Simulation summary

crystal & symmetry & system & method & V/N [A^3/atom] & experimental value \\
\hline
L12 LaPb3 & Pm-3m & +1% biaxial strain in the (001) plane & DFT (LDA) & 28.4 & unstrained LaPb3 (Pm-3m): volume = 30.16 Å³/atom (diffraction) \\
ordered In0.875Ga0.125P0.5As0.5 & Pmm2 & -0.8% biaxial strain in the (001) plane & DFT-PBE & 27.0 & - \\
Ta3CN2 & P-6m2 & - & DFT-PBEsol & 10.9 & - \\
Ag7In3 & P3m1 & +0.8% uniaxial strain along [0001] & PET-MAD-S 1.6 (machine-learned potential) & 19.6 & - \\
CuBS2 & I-42d & - & DFT-PBEsol & 13.7 & - \\
In2SbAs & P1 & - & DFT-PBEsol & 31.3 & - \\
In2AlN2Sb & Imm2 & - & PET-MAD-S 1.6 (machine-learned potential) & 18.8 & - \\
CaHfNi2C2 & P-4m2 & -3% biaxial strain in the (001) plane & DFT-PBE & 14.0 & - \\